mBEEF run on stishovite (silicon dioxide), -1% uniaxial strain along [100] finished: volume = 7.7 Å³/atom; vs experimental value: unstrained SiO2 (P42/mnm): volume 7.77 Å³/atom (diffraction)
HSE06 hybrid DFT run on Al1 Ge1 Ta1 in P4/nmm, tetragonal finished: theoretical band gap = 0.00 eV
PBE0 run on ordered Mg₀.₂₅Cd₀.₂₅Hg₀.₅Se in I4̄2m, tetragonal finished: elastic constant C33 = 61.83 GPa, elastic constant C44 = 23.78 GPa, Poisson's ratio (Hill average) = 0.353, longitudinal speed of sound in a polycrystal = 3.410 km/s, transverse speed of sound in a polycrystal = 1.626 km/s, elastic Debye temperature = 178.3 K
HSE06 hybrid DFT run on Cl2 I2 K2 Mg1 in I4/mmm, tetragonal finished: lattice constant a = 5.052 Å, lattice constant c = 17.94 Å, density = 3.099 g/cm³, mean distance to the nearest neighbour = 2.901 Å, mean distance from Cl to its 2 nearest neighbours = 2.526 Å
DFT (PBEsol) run on Lu2 Nb1 O8 V1 in I4̄, tetragonal finished: static dielectric constant = 18.5
r²SCAN+rVV10 run on ordered Al₀.₇₅Ga₀.₂₅Sb in P4̄3m, cubic finished: volume = 29.0 Å³/atom
HSE06 hybrid DFT run on TiCu2Al in P4/mmm finished: density of states within about 0.2 eV of the Fermi level = 0.591 states/eV per atom, mean Fermi velocity = 4.132 10⁵ m/s
HSE06 hybrid DFT run on In1 Nb1 O2 in R3̄m, rhombohedral finished: theoretical band gap = 0.00 eV
r2SCAN meta-GGA run on P3 Ta2 in P6̄m2, hexagonal (remark: doubtful) finished: resistivity times mean free path, ρλ (along c) = 19.61 10⁻¹⁶ Ω m²
MACE-MPA-0 (machine-learned potential) run on Rb2 S4 Sc1 Y1 in P2/m, monoclinic finished: shear modulus (Hill average) = 26.68 GPa, Young's modulus (Hill average) = 66.12 GPa, Poisson's ratio (Hill average) = 0.239, longitudinal speed of sound in a polycrystal = 4.769 km/s, transverse speed of sound in a polycrystal = 2.792 km/s, elastic Debye temperature = 310.1 K
SG4 run on Hf1 Sb1 Sr1 in I4/mmm, tetragonal finished: bulk modulus = 47 GPa
DFT-LDA run on Cs1 S2 Sc1 in P6₃/mmc, hexagonal (remark: without LO-TO splitting) finished: highest zone-center phonon frequency = 363 cm-1